Simulation summary

[rev-vdW-DF2] FeVN2Cl2 (P-6m2, hexagonal), uniaxial [1-100] strain of +1%: mean atomic volume = 15 Å³/atom
[MS2] tellurium (Te) (Pm-3m, cubic), (110) biaxial strain, ε = +1.5%: mean atomic volume = 31 Å³/atom [measured: unstrained Te (P3121): volume = 33.94 Å³/atom (diffraction)]